DFT results

## AuNbTi (P4/nmm), +2.4% [100] uniaxial strain, lateral dimensions fixed
r²SCAN results
calculated band-gap energy: 0.00 eV

## AlAs3Bi3In5 (P3m1)
PET-MAD-S 1.6 (machine-learned potential) results
formation energy from the elements: -0.20 eV/atom

## NbS (niobium monosulfide) (P-6m2), biaxially strained by -1% in the (10-10) plane
r²SCAN+rVV10 results
near-Fermi-level density of states (DOS, window half-width ≈ 0.2 eV): 0.583 states/eV per atom
mean carrier speed at the Fermi energy: 5.856 10⁵ m/s
strain energy E_s: 3.742 meV atom⁻¹
average in-plane stress (tensile positive): -3.795 GPa

## AlCaGa3 (I4mm), at 8 GPa
r²SCAN results
volume: 18.2 Å³ per atom

## V3Cr4W5 (Imm2)
BEEF-vdW results
formation energy from the elements: -0.02 eV/atom

## Mo2ReS5Te (Cm)
r²SCAN-L results
remark: doubtful: it includes the strain energy of another functional's geometry
formation energy from the elements: -0.67 eV/atom

## Sn2ZnZr (P4/mmm), using the ZrZnAl2 cell parameters
r²SCAN results
near-Fermi-level density of states (DOS, window half-width ≈ 0.2 eV): 0.417 states/eV per atom
mean carrier speed at the Fermi energy: 7.538 10⁵ m/s

## LaAgCdSb2 (P3m1), at 4 GPa
r²SCAN results
calculated band-gap energy: 0.41 eV

## Ir2ZnAl (P4/mmm)
PET-OMat-S (machine-learned potential) results
incompressibility: 211 GPa

## Hf2Zr8CuAu (I4/mmm)
r²SCAN+SOC results
calculated band-gap energy: 0.00 eV

## Mg2CuSn (P4/mmm)
HSE06 results
remark: doubtful: it relaxed to a cell whose proportions differ from the given one's by over 8%
volume: 19.6 Å³ per atom

## Ca2Pt2Sn (Immm)
HSE06 results
min. optical phonon freq. at Γ (imag. as negative): 78.99 cm⁻¹

## NbS2 (niobium disulfide) (R-3m)
HSE06+D3(BJ) results
calculated band-gap energy: 0.00 eV
lab value: NbS2 (P63/mmc): band gap 0 eV (a metal, no gap)

## NbSe (P-6m2)
HSE06 results
min. optical phonon freq. at Γ (imag. as negative): 271.1 cm⁻¹

## Cu3RhTi4 (P4mm)
HSE06 results
min. optical phonon freq. at Γ (imag. as negative): 77.03 cm⁻¹

## Cd2HfO4 (C2/m)
PBEsol results
volume: 13.4 Å³ per atom